spinel CuCo2S4
functional: PBE
unit cell dimension a: 9.479 Å
mass density: 4.830 g/cc
mean nearest-neighbour distance: 2.255 Å
mean Cu–neighbor distance (4 nearest neighbors): 2.266 Å
lab value: a = 9.46 Å (spinel), density = 4.83 g/cm³ (carrollite)

monoclinic Sn2PtSSe5 [#8], arsenic-on-selenium substitution (AsSe) (site 2 of 3), x_As = 6.67%
functional: PBE+D3(BJ)
unit cell dimension a: 6.561 Å
cell length b: 11.40 Å
unit-cell edge length c: 5.585 Å
avg. dopant–NN distance (3 neighbors): 2.650 Å
change in average atomic volume: -2.346 %

monoclinic Mo3Al8 [#12]
functional: r2SCAN
unit cell dimension a: 9.174 Å
cell length b: 3.633 Å
unit-cell edge length c: 10.03 Å

tetragonal WSi2 [#139]
functional: PBE
unit cell dimension a: 3.228 Å
unit-cell edge length c: 7.863 Å
lab value: a = 3.21 Å (MoSi2 type)

monoclinic Si2GeO6 [#5], nitrogen-on-oxygen substitution (NO) (site 1 of 3), x_N = 4.17%
functional: PBE
unit cell dimension a: 8.819 Å
cell length b: 5.015 Å
unit-cell edge length c: 5.580 Å
avg. dopant–NN distance (2 neighbors): 1.780 Å
change in average atomic volume: 0.579 %

tetragonal Ga4Sb3Bi [#115], phosphorus-on-antimony substitution (PSb) (site 2 of 2), sublattice concentration 1/12
functional: PBE
unit cell dimension a: 4.411 Å
unit-cell edge length c: 12.41 Å
avg. dopant–NN distance (4 neighbors): 2.474 Å
change in average atomic volume: -2.176 %

monoclinic InGaSe2 [#8]
functional: PBE+D3(BJ)
unit cell dimension a: 16.45 Å
cell length b: 3.899 Å
unit-cell edge length c: 6.794 Å
mass density: 5.275 g/cc
mean nearest-neighbour distance: 2.534 Å
conventional-cell β: 98.24 deg

tetragonal Na2SrV4O12 [#125]
functional: PBEsol
unit cell dimension a: 10.55 Å
unit-cell edge length c: 4.993 Å
mass density: 3.161 g/cc
mean nearest-neighbour distance: 1.810 Å
mean Sr–neighbor distance (8 nearest neighbors): 2.554 Å
lab value: a = 10.634, c = 4.962 Å (diffraction)

rhombohedral In3AlO6 [#146], germanium-on-indium substitution (GeIn) (site 3 of 3), x_Ge = 8.33%
functional: r2SCAN
unit cell dimension a: 5.322 Å
unit-cell edge length c: 14.01 Å
avg. dopant–NN distance (6 neighbors): 1.968 Å
change in average atomic volume: -0.936 %

m-Li2ZrO3
functional: PBE
unit cell dimension a: 5.454 Å
cell length b: 9.076 Å
unit-cell edge length c: 5.454 Å
mass density: 4.084 g/cc
mean nearest-neighbour distance: 2.082 Å
conventional-cell β: 112.7 deg
lab value: a = 5.422, b = 9.022, c = 5.419 Å (neutron powder diffraction, on the paper's own axes), density = 4150 kg/m³ (298 K, theoretical density)

Ge, substitutional phosphorus dopant (PGe), x_P = 1.85%
functional: PBE
unit cell dimension a: 5.768 Å
avg. dopant–NN distance (4 neighbors): 2.472 Å
change in average atomic volume: 0.387 %

orthorhombic B5P3As2 [#44], germanium-on-phosphorus substitution (GeP) (site 2 of 2), sublattice concentration 1/9
functional: r2SCAN
unit cell dimension a: 3.287 Å
cell length b: 16.45 Å
unit-cell edge length c: 4.645 Å
avg. dopant–NN distance (4 neighbors): 2.073 Å
change in average atomic volume: 0.992 %

GaAl3As4 [P-4m2], Sn substituting for Ga, 1 in 4
functional: PBE
unit cell dimension a: 4.097 Å
unit-cell edge length c: 11.53 Å
avg. dopant–NN distance (4 neighbors): 2.693 Å
change in average atomic volume: 2.088 %

monoclinic BaSbCl [#9]
functional: PBE
unit cell dimension a: 9.716 Å
cell length b: 5.333 Å
unit-cell edge length c: 9.849 Å
mass density: 4.264 g/cc
mean nearest-neighbour distance: 2.956 Å
conventional-cell β: 116.0 deg

corundum-type In2O3 [R-3c]
functional: PBE
unit cell dimension a: 5.575 Å
unit-cell edge length c: 14.76 Å
mass density: 6.963 g/cc
mean nearest-neighbour distance: 2.156 Å
shortest interatomic contact: 2.156 Å
lab value: a = 5.487, c = 14.51 Å (α, corundum), density = 7.3115 g/cm³ (α, corundum)

W2As3 [C2/m]
functional: PBEsol
unit cell dimension a: 13.31 Å
cell length b: 3.258 Å
unit-cell edge length c: 9.570 Å
lab value: a = 13.322, b = 3.277, c = 9.593 Å (295 K, powder XRD, on the paper's own axes)

tetragonal TiMoRh3Co3 [#99]
functional: PBEsol
unit cell dimension a: 3.686 Å
unit-cell edge length c: 7.330 Å

YLuO3 [P3m1], Ti substituting for Y, 1 in 6
functional: PBE
unit cell dimension a: 3.603 Å
unit-cell edge length c: 5.849 Å
avg. dopant–NN distance (7 neighbors): 2.408 Å
change in average atomic volume: -0.516 %

orthorhombic SnO2 [#65], (110) biaxial strain, ε∥ = -2.4%
functional: PBE
unit cell dimension a: 6.669 Å
cell length b: 6.893 Å
unit-cell edge length c: 3.165 Å

tetragonal CuAlGe2P4 [#82]
functional: PBE
unit cell dimension a: 5.454 Å
unit-cell edge length c: 10.80 Å

HfTi3O8 [Immm], Nb substituting for Ti (site 2 of 2), 11.1% Nb
functional: PBE
unit cell dimension a: 6.105 Å
cell length b: 6.666 Å
unit-cell edge length c: 6.685 Å
avg. dopant–NN distance (6 neighbors): 2.005 Å
change in average atomic volume: 1.214 %

In2AlN3 [P-3m1], Sn substituting for In (site 1 of 2), 6.25% Sn
functional: PBEsol
unit cell dimension a: 3.148 Å
unit-cell edge length c: 15.60 Å
avg. dopant–NN distance (6 neighbors): 2.256 Å
change in average atomic volume: 0.757 %

trigonal Sn5SiGe6 [#157], carbon-on-germanium substitution (CGe) (site 1 of 3), sublattice concentration 1/18
functional: r2SCAN
unit cell dimension a: 7.278 Å
unit-cell edge length c: 6.928 Å
avg. dopant–NN distance (4 neighbors): 2.236 Å
change in average atomic volume: -3.242 %

Sc2AlN3 [Immm]
functional: PBE
unit cell dimension a: 3.083 Å
cell length b: 4.453 Å
unit-cell edge length c: 9.223 Å
mass density: 4.169 g/cc
mean nearest-neighbour distance: 2.141 Å
shortest interatomic contact: 2.109 Å

CdAl2Se4 [I41/amd], Ag substituting for Cd, 1 in 4
functional: PBEsol
unit cell dimension a: 7.609 Å
unit-cell edge length c: 10.85 Å
avg. dopant–NN distance (4 neighbors): 2.559 Å
change in average atomic volume: -0.866 %

Ti4AlN3 MAX phase
functional: PBEsol
unit cell dimension a: 2.964 Å
unit-cell edge length c: 23.24 Å
lab value: a = 2.99, c = 23.37 Å

Cd2PCl, (11-20)-oriented film, ~9 Å thick, indexed on the ordered crystal's axes
functional: PBEsol
unit cell dimension a: 6.830 Å
cell length b: 7.430 Å
mean nearest-neighbour distance: 2.484 Å
vertical distance between the top and bottom atoms: 7.365 Å

orthorhombic SnGeSe2 [#26]
functional: rev-vdW-DF2
unit cell dimension a: 4.025 Å
cell length b: 4.464 Å
unit-cell edge length c: 11.30 Å
mass density: 5.714 g/cc
mean nearest-neighbour distance: 2.634 Å
mean interlayer distance: 5.650 Å

monoclinic Sr3Ge2As4 [#14]
functional: PBEsol
unit cell dimension a: 7.596 Å
cell length b: 18.43 Å
unit-cell edge length c: 7.447 Å
conventional-cell β: 111.7 deg
lab value: a = 7.625, b = 18.514, c = 7.47 Å (diffraction structure determination, on the paper's own axes)

trigonal MnFe2 [#164]
functional: PBEsol
unit cell dimension a: 3.926 Å
unit-cell edge length c: 4.807 Å
mass density: 8.626 g/cc
mean nearest-neighbour distance: 2.392 Å
shortest interatomic contact: 2.389 Å

cubic Ag2O [#224]
functional: PBE
unit cell dimension a: 4.810 Å
mass density: 6.915 g/cc
mean nearest-neighbour distance: 2.083 Å
shortest interatomic contact: 2.083 Å
lab value: a = 4.73 Å (cuprite type), density = 7.22 g/cm³ (cubic, 298 K)

tetragonal MnCoNi6 [#123]
functional: PBEsol
unit cell dimension a: 3.484 Å
unit-cell edge length c: 7.007 Å